First-principles data

Task: estimate the rSCAN result for Sr3CaAu in Pm-3m.
Answer: N(E) within ~0.2 eV of E_F 0.850 states/eV per atom

Task: estimate the DFT (LDA) result for IrNiCuAl3 in P4mm.
Answer: E_form -0.67 eV/atom

In experiments on CF4 (C2/c), the volume is 13.32 Å³/atom (diffraction).
Task: estimate the HSE06+D3 result for alpha-CF4 in C2/c (remark: doubtful: the pseudopotential, basis or grid may have caused an error).
Answer: atomic volume 13.4 Å3/atom

Q: What does r2SCANh give for Mg2CdO3 in P42/mmc?
A: The atomic volume is 16.2 Å3/atom.

Task: estimate the DFT (r2SCAN) result for KLuPo2 in P63/mmc.
Answer: lowest Γ-point phonon frequency excluding acoustic modes (imaginary reported as negative) 20.94 cm⁻¹, average high-frequency dielectric constant 6.885 and directionally averaged long-wavelength refractive index 2.624

Task: estimate the B3LYP+SOC result for BaSrN6Cl2 in Pm.
Answer: atomic volume 19.2 Å3/atom

Task: estimate the DFT (PBEsol) result for AcKSe2 in R-3m (same cell size and shape as AcTlSe2).
Answer: low-frequency dielectric constant 11.6

Task: estimate the PET-MAD-S 1.6 (machine-learned potential) result for Y2Zn6Ga in P-3m1.
Answer: lowest Γ-point phonon frequency excluding acoustic modes (imaginary reported as negative) 89.63 cm⁻¹

Q: What does LDA (VWN) give for CaAuAgIn in F-43m?
A: The N(E) within ~0.2 eV of E_F is 0.409 states/eV per atom and the mean Fermi velocity ⟨v_F⟩ is 8.719 10⁵ m/s.

Task: estimate the DFT (PBEsol) result for Cs2AuBr in P4/mmm.
Answer: E_form -1.03 eV/atom

Q: What does r2SCAN+rVV10 give for LaPtCu2 in R3m (same cell size and shape as LaNiCu2)?
A: The computed band gap is 0.00 eV.

Q: What does DFT (LDA) give for BaCuSn3 in I4mm (biaxially strained by +1% in the (100) plane)?
A: The N(E) within ~0.2 eV of E_F is 0.286 states/eV per atom.

Q: What does HISS give for Al3PAs2 in Imm2?
A: The computed band gap is 2.41 eV.

Q: What does DFT (r2SCAN) give for GdVO4 in I41/a?
A: The net spin moment is 1.17 Bohr magnetons per atom.

Task: estimate the DFT (LDA) result for 1T-vanadium(IV) selenide in P-3m1 (remark: doubtful; without LO-TO splitting).
Answer: maximum zone-center phonon frequency (no LO-TO splitting) 365 cm⁻¹

Q: What does WC give for LiYTe2 in I41/amd?
A: The atomic volume is 27.9 Å3/atom.

Q: What does r2SCAN+D3(BJ) give for Cu2Ga4As2SeS3 in C2?
A: The directionally averaged hole effective mass (harmonic mean) is 0.249 mₑ and the energy relative to the composition-weighted average of CuGa2AsSe2 and CuGa2AsS2 in their I-4m2 forms is 0.604 meV per atom.

Task: estimate the PBEsol+U result for Cd3ZnTe4 in Pmm2.
Answer: atomic volume 32.4 Å3/atom

Task: estimate the GW (G0W0@r2SCAN) result for KBeP in P-6m2.
Answer: computed band gap 2.31 eV

Task: estimate the PET-OMAD-S (machine-learned potential) result for Au3Li in P4/mmm.
Answer: lowest Γ-point phonon frequency excluding acoustic modes (imaginary reported as negative) 45.31 cm⁻¹

Task: estimate the MACE-MPA-0 (machine-learned potential) result for TaNbCN in Pmn21.
Answer: E_form -0.77 eV/atom

Task: estimate the MS-B86bl result for Ba2SrCaTe4 in I4/mmm (remark: doubtful).
Answer: conduction-band effective mass 0.39 mₑ

Q: What does B3LYP give for B7P3As2Sb2 in R3m?
A: The computed band gap is 1.47 eV.

Q: What does hybrid DFT (HSE06) give for Ti4C5 in I4/m?
A: The computed band gap is 0.00 eV.

Task: estimate the r2SCANh result for Ac2Lu2Te5S in Cm (biaxially strained by -2.4% in the (010) plane).
Answer: computed minimum direct band gap 1.435 eV

Experimentally, RhGa (Pm-3m) has a volume of 13.55 Å³/atom (diffraction).
Task: estimate the HISS result for B2 RhGa in Pm-3m.
Answer: atomic volume 13.3 Å3/atom

Q: What does r2SCAN+SOC give for InGeGaTe3 in I4mm (biaxially strained by +2% in the (100) plane)?
A: The computed band gap is 0.00 eV.

Task: estimate the hybrid DFT (HSE06) result for VWSe2Te2 in P3m1.
Answer: net spin moment 0.17 Bohr magnetons per atom

Task: estimate the DFT (r2SCAN) result for CdMg6S7 in R3m.
Answer: E_form -1.54 eV/atom

Task: estimate the EAM (force field) result for WPd3 in I4/mmm.
Answer: atomic volume 15.7 Å3/atom

Q: What does DFT (PBEsol) give for La2Ni8SiGe in Immm?
A: The N(E) within ~0.4 eV of E_F is 0.628 states/eV per atom.

Q: What does hybrid DFT (HSE06) give for Si3Ge3N8 in R-3m?
A: The mass density is 5.483 g/cm³, the average nearest-neighbor distance is 1.876 Å, the lattice parameter a is 5.608 Å, the unit cell dimension c is 13.82 Å and the mean radius of the first coordination shell around the germanium site is 1.903 Å.